Simulation summary

Q: What does DFT-r2SCAN give for the Fe-Rh-Cu compound Fe₂RhCu (space group No. 65)?
A: The μ0M is 1.58 T and the electron spin polarisation at εF is -50 %.

Task: estimate the r2SCAN+U+rVV10 result for silver molybdenum bromide (Ag₃MoBr₈) (space group No. 21).
Answer: μ0M 0.052 T and electron spin polarisation at εF 60 %

Task: estimate the DFT-r2SCAN result for the La-Zn-In compound La₅Zn₄In (space group No. 123).
Answer: μ0M 0.015 T and electron spin polarisation at εF 0.0 %

Q: What does r2SCAN+U give for ZnCr(BO₃)₂ (space group No. 148)?
A: The μ0M is 0.26 T.

In experiments on CeFe9Si4 (I4/mcm), the net moment is 0.407 μB/atom (with an Fe₃Si impurity's share subtracted, at 10 K, by magnetometry in 7 T).
Task: estimate the DFT-r2SCAN result for cerium iron silicide (CeFe₉Si₄) (space group No. 140).
Answer: μ0M 1.27 T and electron spin polarisation at εF -14 %

Task: estimate the r2SCAN+rVV10 result for rubidium plutonium titanium selenide (Rb₂Pu₂TiSe₆) (space group No. 12).
Answer: μ0M 0.34 T

Q: What does r2SCAN+rVV10 give for Cs5P2Br2 (space group Cmce)?
A: The μ0M is 0.032 T.

Q: What does r2SCAN+U give for V₂MoSiO₆ (space group No. 1)?
A: The μ0M is 0.23 T.

Task: estimate the r2SCAN+U result for francium plutonium oxide (Fr₅PuO₆) (space group No. 12).
Answer: μ0M 0.039 T

Q: What does r2SCAN+rVV10 give for Ba6RhS2Cl3 (space group C2/m)?
A: The μ0M is 0.026 T and the electron spin polarisation at εF is 0.0 %.

Task: estimate the DFT-r2SCAN result for the Ni-Ru-Pt compound Ni₂RuPt (space group No. 119).
Answer: μ0M 0.32 T and electron spin polarisation at εF 9 %

Q: What does DFT-r2SCAN give for the Mg-Fe-Pd compound MgFe₃Pd₁₂ (space group No. 123)?
A: The μ0M is 0.68 T and the electron spin polarisation at εF is -50 %.

Task: estimate the DFT-r2SCAN result for the Fe-Ni-Cu compound FeNi₅Cu₂ (space group No. 139).
Answer: μ0M 0.83 T and electron spin polarisation at εF -42 %

Task: estimate the DFT-r2SCAN result for Fe3ZnSb8 (space group P2/m).
Answer: μ0M 0.031 T and electron spin polarisation at εF 0.0 %

Task: estimate the r2SCAN+rVV10 result for ThPuCl6 (space group R-3).
Answer: μ0M 0.29 T

Task: estimate the r2SCAN+U result for CsFeScF6 (space group C2).
Answer: μ0M 0.27 T

Q: What does DFT-r2SCAN give for La₁₀Si₃Sb₃ (space group No. 189)?
A: The μ0M is 0.14 T and the electron spin polarisation at εF is -26 %.

Task: estimate the r2SCAN+U result for potassium strontium cerium chloride (KSrCeCl₆) (space group No. 163).
Answer: μ0M 0.038 T

Task: estimate the DFT-r2SCAN result for copper nickel telluride (Cu₂NiTe₄) (space group No. 74).
Answer: μ0M 0.019 T and electron spin polarisation at εF 9 %

Task: estimate the DFT-r2SCAN result for the Rh-Pd-Cu compound RhPd₇Cu₄ (space group No. 2).
Answer: μ0M 0.12 T and electron spin polarisation at εF -23 %

Task: estimate the DFT-r2SCAN result for the La-Zn-In compound La₃ZnIn (space group No. 63).
Answer: μ0M 0.10 T and electron spin polarisation at εF 25 %

Task: estimate the r2SCAN+U result for sodium calcium neptunium fluoride (Na₂CaNpF₈) (space group No. 119).
Answer: μ0M 0.22 T

Task: estimate the DFT-r2SCAN result for scandium magnesium nitride (Sc₃MgN) (space group No. 6).
Answer: μ0M 0.018 T and electron spin polarisation at εF -21 %

Q: What does r2SCAN+U give for Na3TiP3O9N (space group P1)?
A: The μ0M is 0.054 T.

Task: estimate the DFT-r2SCAN result for the Ni-Pd-Ag compound Ni₂Pd₈Ag (space group No. 12).
Answer: μ0M 0.32 T and electron spin polarisation at εF -50 %

Q: What does DFT-r2SCAN give for the Co-Ni-Pt compound CoNi₂Pt₆ (space group No. 69)?
A: The μ0M is 0.57 T and the electron spin polarisation at εF is -52 %.

Task: estimate the DFT-r2SCAN result for the Ti-Mn-Ir compound Ti₄MnIr₅ (space group No. 123).
Answer: μ0M 0.39 T and electron spin polarisation at εF 0.0 %

Q: What does r2SCAN+U give for barium silver copper fluoride (BaAgCu₂F₈) (space group No. 82)?
A: The μ0M is 0.073 T and the electron spin polarisation at εF is 100 %.

Q: What does r2SCAN+U give for LaMnTeO₆ (space group No. 15)?
A: The μ0M is 0.38 T.

Task: estimate the DFT-r2SCAN result for barium neptunium oxide (Ba₂Np₂O₇) (space group No. 74).
Answer: μ0M 0.25 T

Task: estimate the DFT-r2SCAN result for MnRhTiTe4 (space group P1).
Answer: μ0M 0.050 T and electron spin polarisation at εF 22 %

Task: estimate the r2SCAN+rVV10 result for Ba2Rh3 (space group P-3m1).
Answer: μ0M 0.11 T and electron spin polarisation at εF -59 %